r2SCAN+rVV10 run on monoclinic InLa6Sb2Te3 (C2/m, no. 12) finished: average Bader volume of La = 25.0 Å^3, average Bader volume of In = 44.0 Å^3, average Bader volume of Sb = 44.2 Å^3, average Bader volume of Te = 43.9 Å^3
r2SCAN run on rhombohedral lithium indium rhodium oxide Li4In3RhO8 (R-3m, no. 166) finished: me* (∥ ab) = 1.1 m_0, electron m* (∥ c) = 1.9 m_0
r2SCAN run on orthorhombic Mg-Pt-Sn compound Mg6Pt2Sn (Immm, no. 71) finished: average Bader volume of Mg = 8.1 Å^3, average Bader volume of Pt = 43.4 Å^3, average Bader volume of Sn = 49.4 Å^3
r2SCAN run on orthorhombic Ta-Rh-Ir compound Ta4RhIr3 (Pmmm, no. 47) finished: second-order elastic constant C11 = 480 GPa, second-order elastic constant C12 = 209 GPa, second-order elastic constant C13 = 211 GPa, second-order elastic constant C22 = 361 GPa, second-order elastic constant C23 = 263 GPa, second-order elastic constant C33 = 359 GPa
HSE06 run on PdTeO3 (C2/m) finished: calculated electronic band gap = 2.54 eV
r2SCAN run on BaRuAuP (P4/nmm) finished: Ba 5d contribution to N(EF) in states per eV per Ba atom = 0.40, Ru 4d contribution to N(EF) in states per eV per Ru atom = 0.42, Au 5d contribution to N(EF) in states per eV per Au atom = 0.048, P 3p contribution to N(EF) in states per eV per P atom = 0.16
r2SCAN run on SrZnOS (Pca21) finished: conduction-band effective mass = 0.33 m_0
r2SCAN run on La3RhSn2 (Pnma) finished: formation energy from the elements = -0.92 eV per atom
r2SCAN run on tetragonal nickel sulfide NiS (P4_2/mnm, no. 136) finished: average volume per atom = 16.0 Å3/atom [measured: NiS (R3m): volume 13.96 Å³/atom (diffraction)]
r2SCAN run on orthorhombic Mg-In-Sn compound Mg8In3Sn2 (Cmmm, no. 65) finished: mean net atomic charge of Mg from Bader analysis = 1.47 e, mean net atomic charge of In from Bader analysis = -2.00 e, mean net atomic charge of Sn from Bader analysis = -2.86 e
r2SCAN run on rhombohedral Sr-In compound Sr2In17 (R-3m, no. 166) finished: R at λ = 450 nm = 79 %, R at λ = 550 nm = 81 %, R at λ = 633 nm = 81 %, R at λ = 650 nm = 81 %
r2SCAN run on orthorhombic Sc-Mg-Rh compound ScMgRh (Pnma, no. 62) finished: volume-normalized absorption cross section of a small nanosphere in water (400–700 nm) = 17 μm²/μm³, volume-normalized absorption cross section of a small nanosphere in water (700–1350 nm) = 4.8 μm²/μm³